Simulation summary

Formula  Space group  System  measured  Theory  Remark  Result
ordered In0.25Al0.75P0.75Sb0.25  #160  Zn dopant on an Al site (Zn_Al) (next to 4 P), 1 in 12  -  DFT-r2SCAN  -  a 4.041 angstrom; cell parameter along the c axis 40.32 angstrom; average nearest-neighbor distance at the 4-coordinate dopant site 2.417 angstrom; per-atom volume change ΔV/V_0 -0.483 %
Sn7ZnO8  #38  -  -  r2SCAN+D3(BJ)  -  a 3.797 angstrom; b-axis lattice constant 7.572 angstrom; cell parameter along the c axis 19.10 angstrom
AuAgPd2In2  #8  -  -  DFT-r2SCAN  doubtful: two programs disagree under PBEsol  a 7.822 angstrom; b-axis lattice constant 4.693 angstrom
BiInS3  Cm  -  -  rVV10  -  a 6.889 angstrom; b-axis lattice constant 3.981 angstrom; cell parameter along the c axis 9.380 angstrom; density 5.593 g cm⁻³; average distance from each atom to its closest neighbor 2.707 angstrom; average nearest-neighbor distance around S (CN = 3) 2.737 angstrom
NpBr3  #176  -  a = 7.917, c = 4.382 Å (diffraction), density = 6.62 g/cm³ (α, hexagonal)  DFT-PBEsol  -  a 7.787 angstrom; cell parameter along the c axis 4.352 angstrom; density 6.928 g cm⁻³; average distance from each atom to its closest neighbor 3.003 angstrom; shortest nearest-neighbor distance 3.003 angstrom
Ba2HfOS3  #71  -  -  DFT-HSE06  -  a 4.130 angstrom; b-axis lattice constant 5.039 angstrom; cell parameter along the c axis 16.25 angstrom; density 5.551 g cm⁻³; average distance from each atom to its closest neighbor 2.592 angstrom; shortest nearest-neighbor distance 2.065 angstrom
CsAgCdTe2  #119  -  -  DFT-r2SCAN  -  a 4.637 angstrom; cell parameter along the c axis 16.00 angstrom
CdZn5Se6  C222  Ga substituting for Zn (site 1 of 3), 1 in 10  -  DFT-r2SCAN  -  a 5.779 angstrom; b-axis lattice constant 17.27 angstrom; cell parameter along the c axis 5.797 angstrom; average nearest-neighbor distance at the 4-coordinate dopant site 2.550 angstrom; per-atom volume change ΔV/V_0 1.860 %
Rb3MnH5  #140  Cr dopant on a Mn site (Cr_Mn), 1 in 4  -  DFT-r2SCAN  not the ground state  a 7.883 angstrom; cell parameter along the c axis 12.14 angstrom; average nearest-neighbor distance at the 4-coordinate dopant site 1.765 angstrom; per-atom volume change ΔV/V_0 0.157 %
Sn2ZrF8  #12  Au dopant on a Sn site (Au_Sn), 1 in 6  -  rVV10  -  a 10.24 angstrom; b-axis lattice constant 7.650 angstrom; cell parameter along the c axis 4.979 angstrom; average nearest-neighbor distance at the 5-coordinate dopant site 2.348 angstrom; per-atom volume change ΔV/V_0 -1.608 %
InGa4AlP6  Pmm2  B substituting for Ga (site 2 of 4), 1 in 8  -  DFT-r2SCAN  -  a 3.848 angstrom; b-axis lattice constant 3.851 angstrom; cell parameter along the c axis 16.43 angstrom; average nearest-neighbor distance at the 4-coordinate dopant site 2.068 angstrom; per-atom volume change ΔV/V_0 -4.087 %
Sc6ZnIn  #123  Hg dopant on a Zn site (Hg_Zn), 1 in 4  -  DFT-r2SCAN  -  a 4.474 angstrom; cell parameter along the c axis 8.906 angstrom; average nearest-neighbor distance at the 12-coordinate dopant site 3.151 angstrom; per-atom volume change ΔV/V_0 0.618 %